Calculated properties

- pyrochlore Lu2Ti2O7 (Fd-3m), -1% [001] uniaxial strain: PBEsol energy relative to the unstrained cell 1.062 meV/atom, uniaxial stress, positive in tension -3.022 GPa
- alpha-HgS, (11-20) plane strained biaxially by -0.8%: rVV10 (remark: without LO-TO splitting) highest zone-center phonon 309 cm⁻¹; vs experiment: unstrained HgS (P3121): highest zone-centre phonon = 342 cm⁻¹ (Raman and infrared spectroscopy)
- 2H-CuAlO2 (P63/mmc), -4.5% [1-100] uniaxial strain: PBEsol volume 9.6 Å³ per atom; vs experiment: unstrained CuAlO2 (P63/mmc): volume = 9.99 Å³/atom (diffraction)
- AlB2-type CrB2, shear strain of +1.5% between the [1-100] and [11-20] directions: HISS calculated band gap 0.00 eV; vs experiment: unstrained CrB2 (P6/mmm): band gap = 0 eV (a metal, no gap)
- GaVO4 (Cmcm): r2SCAN bulk modulus 112 GPa
- ordered HgBr0.5I0.5 (P42cm): HSE06+D3(BJ) (remark: without LO-TO splitting) highest zone-center phonon 151 cm⁻¹
- Hf3Te2 (I4/mmm), (001) plane strained biaxially by +1.5%: rVV10 volume 26.2 Å³ per atom
- RhPd (P-6m2): PBEsol+SOC density of states within about 0.2 eV of the Fermi level 2.043 states/eV per atom